ordered Cd0.25Zn0.75O (Pm) (+1.5% biaxial strain parallel to (001)) was studied in DFT-PBE, where its calculated energy gap equals 0.27 eV. Experiment gives Cd0.25Zn0.75O (alloy, P63mc) a band gap of 2.46 eV (film, near-band-edge luminescence).
hcp Re (P63/mmc) was studied in DFT-PBE, where its density of states within about 0.2 eV of the Fermi energy equals 0.787 states/eV per atom.
Within SevenNet-l3i5 (machine-learned potential), ordered Mg0.5Cd0.5Te (R3m) is found to have a ΔE relative to Cm of -1.81 meV/atom.
TiSiC2 (P3m1) (+2% biaxial strain in the (0001) plane, other dimensions held) was studied in DFT-PBE (remark: doubtful), where its static dielectric constant ε0 equals 23.5.
Cd2BiAsS6 (P-31m) was studied in PET-OMat-S (machine-learned potential), where its shear modulus (VRH average) equals 13.85 GPa and its E_Hill equals 37.37 GPa.
Within DFT-PBEsol, TaVO5 (P2/m) (+1% biaxial strain parallel to (001)) is found to have an energy relative to the unstrained structure of 0.346 meV/atom and an average in-plane stress (tensile positive) of 0.619 GPa.
ordered AlIn0.5Ga0.5Se3 (R3) (6 GPa) was studied in HSE06@PBE, where its calculated energy gap equals 1.42 eV.
Within DFT-r2SCAN, Zr2Rh4AlSb (R-3m) is found to have a unit-cell edge length a of 4.485 angstrom, a lattice parameter c of 22.76 angstrom, a crystallographic density Dx of 9.331 g cm⁻³, an average nearest-neighbor distance ⟨dNN⟩ of 2.648 angstrom, a shortest Sb–neighbor distance in the first coordination shell of 2.880 angstrom and a largest Sb–ligand distance in the first coordination shell of 3.234 angstrom.
ordered PtNiSi0.5Ge1.5 (Pm) (+1% biaxial strain parallel to (001)) was studied in DFT-PBEsol, where its density of states within about 0.2 eV of the Fermi energy equals 0.331 states/eV per atom, its energy relative to the unstrained structure equals 1.931 meV/atom and its average in-plane stress (tensile positive) equals 2.229 GPa.
Within DFT-r2SCAN, GeSnO4 (P63mc) is found to have a crystallographic density Dx of 2.891 g cm⁻³, an average nearest-neighbor distance ⟨dNN⟩ of 1.751 angstrom, a unit-cell edge length a of 5.922 angstrom, a lattice parameter c of 9.657 angstrom and an average distance from the Sn site to its 4 nearest neighbors of 1.905 angstrom.
L12 AuCu3 was studied in DFT-PBE, where its average volume per atom equals 13.5 A^3/atom. In the lab, AuCu3 (Pm-3m) shows a volume of 13.08 Å³/atom (diffraction).
ordered Mg0.5Zn0.5SiN2 (P21) (-4.5% axial strain in the [001] direction) was studied in PBE+D3(BJ) (remark: doubtful), where its hole effective mass (harmonic mean over directions) equals 1.439 m_e.
Ni3Au (Pm-3m) was studied in DFT-PBEsol, where its E_form equals 0.09 eV atom⁻¹.
Within DFT-r2SCAN, ordered BaSe0.5S0.5 (P4/mmm) is found to have a calculated direct band gap of 2.401 eV.
An atomically thin sheet of AlCl3 (biaxial strain ε∥ = +2%) was studied in DFT (LDA), where its energy relative to the unstrained structure equals 3.142 meV/atom and its average in-plane stress σ2D (+ tensile, − compressive) equals 1.058 N/m.
Within DFT-PBEsol, CrB-type CaSi is found to have a unit-cell edge length a of 4.477 angstrom, a unit cell dimension b of 10.66 angstrom, a lattice parameter c of 3.867 angstrom, a crystallographic density Dx of 2.453 g cm⁻³ and an average nearest-neighbor distance ⟨dNN⟩ of 2.741 angstrom. Experiment gives it a = 4.59, b = 10.795, c = 3.91 Å (diffraction, on the paper's own axes) and a density of 2.386 g/cm³ (X-ray).
PbSi4C5 (R3m) was studied in GFN1-xTB (tight binding), where its electron effective mass equals 0.73 m_e.
Within DFT-PBE, ScPb2NbO6 (Amm2) (-1% biaxial strain parallel to (100)) is found to have an average volume per atom of 14.2 A^3/atom.
ordered NiGe0.125Si0.875 (Pm) ((100) biaxial strain, ε∥ = +2%, ε⊥ = 0) was studied in DFT-PBEsol, where its average nearest-neighbor distance ⟨dNN⟩ equals 2.296 angstrom, its shortest Ge–neighbor distance in the first coordination shell equals 2.349 angstrom and its largest Ge–ligand distance in the first coordination shell equals 2.776 angstrom.
rock-salt LiBr (Fm-3m) was studied in DFT-PBEsol, where its average volume per atom equals 19.8 A^3/atom. In the lab, it shows a volume of 20.81 Å³/atom (diffraction).
ordered CdS0.5Te0.5 (P-4m2) was studied in DFT-r2SCAN, where its min. optical phonon freq. at Γ (imag. as negative) equals 42.41 cm⁻¹.
Within DFT (LDA), HfVTaN3 (P3m1) is found to have a density of states within about 0.2 eV of the Fermi energy of 0.555 states/eV per atom.
Within DFT-PBE, orthorhombic La2Ti2O7 (Cmc21) (-0.75% biaxial strain parallel to (001)) is found to have a largest La–ligand distance in the first coordination shell of 2.873 angstrom and an ε⊥ (normal to the (001) plane) of 1.089 %.
YInO3 (R3c) was studied in MACE-MPA-0 (machine-learned potential), where its elastic constant C44 equals 59.18 GPa, its Poisson's ratio (Voigt–Reuss–Hill average) equals 0.325, its longitudinal wave speed cL in a polycrystal equals 6.120 km s⁻¹, its S-wave velocity of the polycrystalline material equals 3.114 km s⁻¹ and its ΘD (elastic) equals 429.9 K.